| compound | space group | system | functional | remark | result | experimental value |
|---|---|---|---|---|---|---|
| ordered Si0.5Sn0.5 | R-3m, #166 | +2% biaxial strain parallel to (11-20) | TPSS | - | V/N 28.5 A^3/atom | - |
| Sr2H2ClBr | P4mm | +0.8% uniaxial strain along [100] | DFT (PBEsol) | - | length of lattice vector c 7.041 angstrom; density 4.049 g/cm³; mean nearest-neighbor separation 2.681 angstrom; shortest bond length from H to its first coordination sphere 2.457 angstrom; longest H–X distance (X = first-shell neighbor) 2.493 angstrom | - |
| YGdCuO4 | Cmcm | - | DFT (PBEsol) | - | net spin moment 1.00 μ_B/atom | - |
| iron (Fe) | Fm-3m, #225 | - | DFT (PBEsol) | doubtful | D(E) averaged from about 0.2 eV below to about 0.2 eV above EF 1.631 states/eV per atom; average electron speed at the Fermi level 3.747 10⁵ m/s; Hill-averaged shear modulus GH 189.4 GPa; Young's modulus (Voigt–Reuss–Hill average) 474.6 GPa; C11 471.9 GPa; C12 243.6 GPa | Fe (Im-3m): shear modulus 78 GPa (polycrystal, 300 K), Young's modulus 210 GPa (welded) |
| ordered In0.5Al0.5N | Pna21, #33 | - | DFT-LDA | - | direction-averaged hole mass mh (harmonic mean) 0.529 m_0 | - |
| Mn3Ni9Ga4 | P4/mmm, #123 | -0.8% biaxial strain parallel to (001) | DFT (PBE) | - | net spin moment 0.84 μ_B/atom | - |
| CuPtSb | F-43m, #216 | - | DFT (PBE) | without LO-TO splitting | highest phonon wavenumber at q = 0 (without LO–TO splitting) 165 cm⁻¹ | - |
| beta-silicon nitride | - | - | DFT (PBEsol) | - | V/N 10.5 A^3/atom | volume 10.40 Å³/atom (295 K, diffraction) |
| ZrSnS2Se2 | - | atomically thin sheet, strained -0.5% along both in-plane axes | r2SCAN meta-GGA | - | CBM depth below vacuum 6.20 eV | - |
| cobalt aluminide (CoAl) | P213, #198 | - | DFT (PBE) | - | V/N 12.1 A^3/atom | - |
| TaNbAsN | Pc, #7 | - | PET-OMat-S (machine-learned potential) | without LO-TO splitting | highest phonon wavenumber at q = 0 (without LO–TO splitting) 749 cm⁻¹ | - |
| GeSi2N4 | Pm, #6 | external pressure of 10 GPa | DFT (PBEsol) | - | longest N–X distance (X = first-shell neighbor) 1.824 angstrom; relative volume variation -4.124 % | - |